Calculated properties

Calculations on Ti2CN in P4/mmm (-0.8% axial strain in the [100] direction) with GFN1-xTB (tight binding) yield a lowest optical phonon at the zone centre (negative if imaginary) of 229.6 cm⁻¹.

Calculations on a sheet of WMoSe4 (+2.25% uniaxial strain in its plane, at right angles to a shortest lattice vector) with Stillinger-Weber (force field) yield a lowest optical phonon at the zone centre (negative if imaginary) of 120.3 cm⁻¹.

With vdW-DF-cx, we obtain for boron nitride in P63/mmc a lowest optical phonon at the zone centre (negative if imaginary) of 40.11 cm⁻¹.

With PET-OMAD-S (machine-learned potential), we obtain for Sc2AsN in Cm a lowest optical phonon at the zone centre (negative if imaginary) of 91.88 cm⁻¹.

With PET-MAD-S 1.6 (machine-learned potential), we obtain for ScIn2BN4 in Pm a lowest optical phonon at the zone centre (negative if imaginary) of -547.9 cm⁻¹.

Calculations on zinc tin nitride in P3m1 (in the ZnGeN2 lattice) with PET-OMat-S (machine-learned potential) yield a lowest optical phonon at the zone centre (negative if imaginary) of 68.35 cm⁻¹.

Calculations on the Pd-Ni-Sn compound PdNiSn8 in C222 with PBE yield a lowest optical phonon at the zone centre (negative if imaginary) of 43.35 cm⁻¹.

Calculations on YScGaN3 (yttrium scandium gallium nitride) in P3m1 with PET-OMAD-S+D3(BJ) (machine-learned potential) yield a lowest optical phonon at the zone centre (negative if imaginary) of 107.1 cm⁻¹.

With PBE, we obtain for HfO2 in P42/nmc (+1.5% biaxial strain in the (001) plane) a lowest optical phonon at the zone centre (negative if imaginary) of -66.04 cm⁻¹.

With PBE+D3(BJ), we obtain for ordered WS0.5Se1.5 in P-6m2 a lowest optical phonon at the zone centre (negative if imaginary) of 18.13 cm⁻¹.

With PBEsol, we obtain for indium trifluoride in P-3m1 (in the LuF3 lattice) a lowest optical phonon at the zone centre (negative if imaginary) of 146.9 cm⁻¹ and a mean electronic relative permittivity of 2.713.

Calculations on TlAlSSe in R3m with PBEsol yield a lowest optical phonon at the zone centre (negative if imaginary) of 44.77 cm⁻¹.

With PBE, we obtain for an ultrathin sheet of plumbous bromide a lowest optical phonon at the zone centre (negative if imaginary) of 57.66 cm⁻¹.

Calculations on zinc metagermanate ilmenite with PBE yield a lowest optical phonon at the zone centre (negative if imaginary) of 117.0 cm⁻¹.

Calculations on 2H-carborundum with Tersoff (force field) yield a lowest optical phonon at the zone centre (negative if imaginary) of 344.2 cm⁻¹.

Calculations on Ga2O3 in R3m with AM05 yield a lowest optical phonon at the zone centre (negative if imaginary) of 120.2 cm⁻¹.

Calculations on an ultrathin sheet of molybdenum(IV) selenide (+3% in-plane biaxial strain) with GFN1-xTB (tight binding) yield a lowest optical phonon at the zone centre (negative if imaginary) of 133.4 cm⁻¹.

With SevenNet-0 (machine-learned potential), we obtain for 3R-silver cobaltite a lowest optical phonon at the zone centre (negative if imaginary) of -39.36 cm⁻¹.

Calculations on an ultrathin sheet of TaWS4 (tantalum tungsten sulfide) (in-plane uniaxial ε = +1.5%, ⊥ shortest lattice translation, other dimensions kept constant) with PBEsol yield a lowest optical phonon at the zone centre (negative if imaginary) of 111.5 cm⁻¹.

Calculations on the La-Ga compound LaGa2 in P6/mmm with CHGNet 0.3.0 (machine-learned potential) yield a lowest optical phonon at the zone centre (negative if imaginary) of 30.62 cm⁻¹.

With MACE-MPA-0 (machine-learned potential), we obtain for ZrMoN2 in P-3m1 a lowest optical phonon at the zone centre (negative if imaginary) of 106.3 cm⁻¹.

Calculations on GaAlN2 in Pmc21 (-3% uniaxial strain along [010]) with PBEsol yield a lowest optical phonon at the zone centre (negative if imaginary) of 143.8 cm⁻¹, a mean electronic relative permittivity of 5.146 and a long-wavelength refractive index (mean over directions) of 2.268. Experimentally, Al0.5Ga0.5N (alloy, P63mc) has an electronic permittivity of 4.4 (film, in the basal plane, infrared ellipsometry).

Calculations on L10 NiZn ((001)-plane biaxial strain: -1.6%) with PBE yield a lowest optical phonon at the zone centre (negative if imaginary) of 204.3 cm⁻¹.

Calculations on Cs2AgGaCl6 (cesium silver gallium chloride) in P-3m1 (+2.4% axial strain in the [0001] direction) with PBE yield a lowest optical phonon at the zone centre (negative if imaginary) of 30.34 cm⁻¹.

Calculations on GaAl2P3 (gallium aluminum phosphide) in P3m1 ((0001)-plane biaxial strain: -1.6%) with LDA yield a lowest optical phonon at the zone centre (negative if imaginary) of 80.06 cm⁻¹ and a mean electronic relative permittivity of 9.018.

Calculations on dipalladium silicide in Fm-3m with PBEsol yield a lowest optical phonon at the zone centre (negative if imaginary) of 192.9 cm⁻¹.

With PBE, we obtain for CdHg3S3Se in Amm2 a lowest optical phonon at the zone centre (negative if imaginary) of 22.06 cm⁻¹.

Calculations on trigonal tellurium in P3121 ((10-10)-plane biaxial strain: +1.5%) with PBE+D3(BJ) yield a lowest optical phonon at the zone centre (negative if imaginary) of 76.56 cm⁻¹.

With r²SCAN, we obtain for wurtz-stannite Li2CdSnS4 a lowest optical phonon at the zone centre (negative if imaginary) of 43.64 cm⁻¹, a mean electronic relative permittivity of 4.583 and a long-wavelength refractive index (mean over directions) of 2.141.

Calculations on L10 AuCu in P4/mmm (+0.5% biaxial strain in the (001) plane) with PET-OMat-S (machine-learned potential) (remark: doubtful: it relaxed to a cell whose proportions differ from the given one's by over 8%) yield a lowest optical phonon at the zone centre (negative if imaginary) of 149.3 cm⁻¹.

With MACE-MPA-0 (machine-learned potential), we obtain for the Mn-Fe-Pt-Cu compound Mn2FePtCu4 in Pmm2 a lowest optical phonon at the zone centre (negative if imaginary) of 101.9 cm⁻¹.

With rigid-ion Morse (force field), we obtain for strontium tin oxide in Imma ((001)-plane biaxial strain: -1.5%) a lowest optical phonon at the zone centre (negative if imaginary) of 52.15 cm⁻¹.